DFT results

formula, space group, system, functional, remark, result, experiment
Rb2NaFeF6, Fm-3m, -, MACE-MPA-0 (machine-learned potential), -, average volume per atom 16.6 Å3/atom, "volume 15.15 Å³/atom (293 K, diffraction)"
BiI3-type FeCl3, -, uniaxial strain ∥ [11-20]: +1%, rVV10, not the ground state, magnetic moment 1.25 μB per atom, -
WZrS4, P-6m2, -, GFN1-xTB (tight binding), doubtful: it relaxed to a cell whose proportions differ from the given one's by over 8%, bulk modulus 58 GPa, -
NiCo2RuSi8, C2/m, "biaxial ε_∥ = -0.5%, (010) plane", PBEsol, "doubtful: the average over energy may be far from the value at the Fermi level itself, and can even change the other way", "near-Fermi-level density of states (DOS, window half-width ≈ 0.4 eV) 0.369 states/eV per atom", -
ZnCd5O6, P-3m1, "biaxial ε_∥ = +3%, (0001) plane", PBEsol, -, average volume per atom 12.8 Å3/atom, -
Ni2ThSi2, I4/mmm, -, PET-OMat-S (machine-learned potential), -, average volume per atom 15.9 Å3/atom, volume 15.87 Å³/atom (diffraction)
D022 Ga3Ta, -, -, PET-MAD-S 1.6 (machine-learned potential), -, average volume per atom 15.5 Å3/atom, volume 16.05 Å³/atom (diffraction)
InBN2, R3m, pressure: 10 GPa, PBEsol, -, lattice constant a 2.977 angstrom; lattice constant c 15.39 angstrom; volumetric mass density 6.480 g/cm3; mean nearest-neighbor separation 1.678 angstrom; smallest first-neighbour distance of nitrogen 1.441 angstrom; first-shell N bond distance (max.) 1.792 angstrom, -
ZnSiO3, Ibam, "-2.25% (001) biaxial strain, out-of-plane dimension fixed", PBE, -, mean nearest-neighbor separation 1.700 angstrom; smallest first-neighbour distance of oxygen 1.632 angstrom; first-shell O bond distance (max.) 1.644 angstrom, -
Mg2Pt3O8, R-3m, +1% biaxial strain in the (10-10) plane, PBEsol, -, average volume per atom 11.9 Å3/atom, -
CoMnSc, Amm2, "biaxial ε_∥ = -1%, (100) plane", PBE, doubtful, lattice constant a 8.306 angstrom; cell length b 4.826 angstrom; lattice constant c 8.178 angstrom; volumetric mass density 6.437 g/cm3; mean nearest-neighbor separation 2.505 angstrom; smallest first-neighbour distance of manganese 2.338 angstrom, -
SnSiO4, P21, "+1.5% uniaxial strain along [001], other dimensions held", PBEsol, -, mean nearest-neighbor separation 1.677 angstrom; smallest first-neighbour distance of oxygen 1.614 angstrom; first-shell O bond distance (max.) 1.641 angstrom, -
Sn2GeSi3N8, Pm, -1.2% uniaxial strain along [001], SevenNet-0 (machine-learned potential), -, strain energy 0.773 meV per atom; tension-positive uniaxial stress -1.538 GPa, -
orthorhombic SiSe2, -, "biaxial ε_∥ = +0.5%, (100) plane", LDA, -, average electron effective mass 0.55 m0, -
cubic TiBaO3, -, "uniaxially strained by +3% along [111], zero transverse strain", GW (G0W0@PBE), -, calculated band-gap energy 2.94 eV, "unstrained TiBaO3 (Pm-3m): band gap 3.41 eV (thermal gap from high-temperature equilibrium conductivity (above 600 C), conductivity minimum vs PO2)"
Cd4S3Se, P3m1, pressure: 2 GPa, PBE, doubtful, static ε_r 9.9, -
Al2ScYN4, R-3m, -, LDA, -, average electron effective mass 0.31 m0, -
GeSe, -, "sheet, +1.5% biaxial strain in its plane", PBE, -, strain energy 2.762 meV per atom; mean normal membrane stress (tension positive) 0.657 N/m, -
TaLiO3, R-3c, -, SevenNet-0 (machine-learned potential), -, softest optical mode frequency at q = 0 (negative if unstable) -169.9 cm⁻¹, -
ZrCo2Si6, Immm, -, PBEsol, -, ΔH_f -0.52 eV/atom, -
Ga2NP, P-6m2, -, LDA, doubtful: it relaxed to a cell whose proportions differ from the given one's by over 8%, average volume per atom 16.6 Å3/atom, -
HfZrC2, R-3m, +1.6% biaxial strain in the (11-20) plane, WC, -, calculated band-gap energy 0.00 eV, -
alpha-CdSO4, -, -, SevenNet-l3i5 (machine-learned potential), -, average volume per atom 13.1 Å3/atom, volume 12.12 Å³/atom (diffraction)
Zr2HfCN2, P3m1, "biaxial ε_∥ = -1%, (11-20) plane", PBE+rVV10L, -, "near-Fermi-level density of states (DOS, window half-width ≈ 0.2 eV) 0.292 states/eV per atom", -